{"compound": "Si10GeC", "space_group": "Cm", "method": "GFN1-xTB (tight binding)", "density of states within about 0.4 eV of the Fermi energy [states/eV per atom]": 0.124, "E_mix (ref. Si5C and Si5Ge, both P3m1) [meV/atom]": -16.50}
{"compound": "tetragonal ScRhAg2", "space_group": "I4/mmm", "method": "HSE", "density of states within about 0.2 eV of the Fermi energy [states/eV per atom]": 0.312, "Fermi-surface average of vF [10⁵ m/s]": 6.186}
{"compound": "Ga3Al2BAs6", "space_group": "P3m1", "system": "+1.6% biaxial strain in the (0001) plane", "method": "PET-OMAD-S (machine-learned potential)", "volume [A^3/atom]": 21.8}
{"compound": "tetragonal Au6Ag", "space_group": "P4/mmm", "method": "HISS+SOC", "theoretical energy gap [eV]": 0.00}
{"compound": "monoclinic ordered Zn0.5Cd0.5S0.5Se0.5", "space_group": "Cm", "method": "r²SCAN", "lowest zone-center optical phonon frequency (negative if imaginary) [cm-1]": 41.29, "orientationally averaged electronic relative permittivity εr,∞": 5.885, "isotropically averaged refractive index n(λ → ∞)": 2.426}
{"compound": "Ca3Sc2O6", "space_group": "I4/mmm", "system": "at 6 GPa", "method": "GGA-PBEsol", "lowest zone-center optical phonon frequency (negative if imaginary) [cm-1]": -106.4, "orientationally averaged electronic relative permittivity εr,∞": 4.182, "isotropically averaged refractive index n(λ → ∞)": 2.045, "birefringence (ne − no)": -0.003}
{"compound": "SrAg2SeTe", "space_group": "P3m1", "method": "PET-OMAD-S (machine-learned potential)", "Hill shear modulus [GPa]": 9.63, "VRH Young's modulus [GPa]": 27.08, "elastic stiffness c11 [GPa]": 76.04, "elastic stiffness c12 [GPa]": 38.27, "elastic stiffness c13 [GPa]": 34.31, "elastic stiffness c33 [GPa]": 69.47}
{"compound": "trigonal WTa2S5Te", "space_group": "P3m1", "method": "r2SCAN+rVV10", "formation energy per atom [eV/atom]": -0.96}
{"compound": "α-MoO3", "space_group": "Pnma", "method": "r2SCAN+rVV10", "lattice parameter a [Å]": 13.77, "b-axis lattice constant [Å]": 3.677, "unit-cell parameter c [Å]": 3.907, "crystallographic density Dx [g/cc]": 4.834, "average nearest-neighbor distance ⟨dNN⟩ [Å]": 1.755, "lab value": "a = 13.856, b = 3.698, c = 3.962 Å (diffraction, on the paper's own axes), density 4.696 g/cm³ (299 K)"}
{"compound": "orthorhombic TaW2Mo", "space_group": "Imm2", "method": "MACE-MPA-0 (machine-learned potential)", "remark": "without LO-TO splitting", "top zone-centre optical mode [cm-1]": 229}
{"compound": "rhombohedral ordered SnTe0.25Se0.25S1.5", "space_group": "R3m", "method": "GGA-PBEsol", "Hill shear modulus [GPa]": 23.04, "VRH Young's modulus [GPa]": 57.64, "maximum phonon frequency at Γ (simulation cell) [cm-1]": 299.0, "E_mix (ref. Sn2SeS3 and Sn2TeS3, both R-3m) [meV/atom]": 3.326, "VRH Poisson's ratio": 0.251, "vL (polycrystal) [km s⁻¹]": 3.766}
{"compound": "orthorhombic ScCoNi2B2", "space_group": "Cccm", "method": "LDA (VWN)", "density of states within about 0.4 eV of the Fermi energy [states/eV per atom]": 0.473}
{"compound": "Mg4AgAl", "space_group": "I422", "method": "BLYP+SOC", "volume [A^3/atom]": 21.7}
{"compound": "ReFeNi", "space_group": "P3m1", "method": "PBEsol+DMFT", "remark": "not the ground state", "theoretical energy gap [eV]": 0.00}
{"compound": "W3N", "space_group": "P6322", "method": "r²SCAN", "lattice parameter a [Å]": 5.077, "unit-cell parameter c [Å]": 4.737, "crystallographic density Dx [g/cc]": 17.77, "average nearest-neighbor distance ⟨dNN⟩ [Å]": 2.093}
{"compound": "trigonal magnesium germanium nitride", "space_group": "P3m1", "system": "-3% axial strain in the [0001] direction", "method": "PBE0", "theoretical energy gap [eV]": 2.17, "lab value": "MgGeN2 (Pna21): band gap 4.28 eV (film, optical transmittance)"}